compound & symmetry & case & theory & remark & result & measured \\
\hline
Bi4Si3O12 & I-43d & V substituting for Si, 1 in 6 & r2SCAN+D3(BJ)-ATM & - & ΔE$_{sub}$ 1.79 eV & - \\
Ga$_{3}$Al$_{2}$P$_{5}$ & Imm2 & - & HSEsol & - & theoretical direct band gap 2.313 eV & - \\
Cs2SrZn2S4 & C2/m & (110) surface, 11.8 Å film & HISS & doubtful: it includes the strain energy of another functional's geometry & surface energy 0.37 J/m^2 & - \\
Hf$_{4}$SiP & P4/mcc & (101) slab, 10.1 Å thick & r²SCAN & - & surface energy 2.21 J/m^2 & - \\
Mg2AlGa3O8 & R-3m & - & PBEsol & - & bulk modulus K 180 GPa & - \\
TiWP2 & P-3m1 & neutral Ti vacancy, 36-atom cell, from the pure elements & AM05 & doubtful: it includes the strain energy of another functional's geometry & formation enthalpy 3.75 eV & - \\
Cd$_{2}$Zn$_{2}$SSe$_{3}$ & Amm2 & - & r²SCAN & - & unit-cell edge length a 4.087 Å; cell length b 8.225 Å; length of lattice vector c 11.79 Å & - \\
Mg$_{4}$Rh$_{3}$Ni & R$\bar{3}$m & v$_{Rh}^{0}$ (8-fold site), supercell size: 32 atoms & PBEsol & - & DOS near E$_{F}$ (about ±0.4 eV) 0.665 states/eV per atom & - \\
dreyerite (BiVO$_{4}$) & - & - & HSE12 & - & theoretical maximum gap around the Fermi energy 4.265 eV; theoretical occupied-unoccupied gap 4.265 eV & - \\
SrMg$_{2}$Rh$_{2}$ & I4/mmm & Pb$_{Mg}$, 1 of 10 replaced & r²SCAN & - & ΔE$_{sub}$ -0.51 eV & - \\
Ga5Al2As2Sb5 & P1 & neutral Al vacancy (next to 4 Sb), 28-atom cell & r²SCAN & - & mean outward displacement of first-shell atoms from the defect site -0.320 Å; displacement d$_{max}$ of the most displaced host atom 0.379 Å & - \\
PbCl2 & - & (001) film, about 9 Å thick, with Br for the outermost Cl & PBEsol & - & theoretical direct band gap 3.384 eV & - \\
LaNiAu2 & Cmcm & - & PBEsol & - & DOS near E$_{F}$ (about ±0.2 eV) 0.525 states/eV per atom & - \\
orthorhombic Ba$_{2}$In$_{2}$O$_{5}$ & - & Cd$_{In}$ (6-fold site), 1 of 8 replaced & HSE06 & - & theoretical maximum gap around the Fermi energy 1.942 eV; theoretical occupied-unoccupied gap 0.000 eV & Ba2In2O5 (Ima2): optical gap 2.94 eV (at an unstated temperature, by diffuse reflectance spectroscopy, on a polycrystal) \\
Ca$_{2}$HgBr$_{6}$ & C2/m & isolated sheet, 3-layer & r2SCAN+D3(BJ)-ATM & - & cleavage energy E$_{cl}$ 0.16 J/m^2 & - \\
ScTiCu4Al2 & I41/amd & - & SG4 & - & DOS near E$_{F}$ (about ±0.4 eV) 0.322 states/eV per atom & - \\
PtGaGe & F$\bar{4}$3m & (110) slab, 4.2 Å thick & LDA & - & DOS near E$_{F}$ (about ±0.2 eV) 0.379 states/eV per atom & - \\
Ba$_{2}$Ca$_{2}$PBiO & I4mm & v$_{Ba}^{0}$ (14-fold site), supercell size: 35 atoms & PBEsol & doubtful: the moment doesn't fit the electron count, so bands are partly filled on this k-mesh & theoretical maximum gap around the Fermi energy 0.512 eV; theoretical occupied-unoccupied gap 0.000 eV & - \\
YRhNiB$_{2}$C & I$\bar{4}$m2 & (100) slab, 5.4 Å thick & PBEsol & - & surface energy 2.47 J/m^2 & - \\
tetragonal NaAcPb2S4 (sodium actinium lead sulfide) & I4/mmm & (100) facet, d_slab = 11.8 Å & HSEsol & - & theoretical direct band gap 2.233 eV & - \\
CaIrZn$_{2}$ & Cmcm & - & PET-OMat-S (machine-learned potential) & - & formation energy per atom -0.36 eV per atom & - \\
CoPdNi2 & P-6m2 & Zn substituting for Pd, 1 in 9 & r2SCAN+rVV10 & doubtful & total magnetization of the cell 33.84 μB & - \\
Zr$_{6}$GeBi$_{2}$ & P$\bar{6}$2m & (10$\bar{1}$0) slab, 19.8 Å thick & HISS & doubtful: it includes the strain energy of another functional's geometry & surface energy 1.45 J/m^2 & - \\
Sr$_{3}$V$_{2}$O$_{8}$ & R$\bar{3}$m & Sn$_{V}$, doped with 25% tin & PBEsol+U+SOC & doubtful: the cell's symmetry or starting geometry may have kept it from a lower structure & theoretical occupied-unoccupied gap 0.000 eV & - \\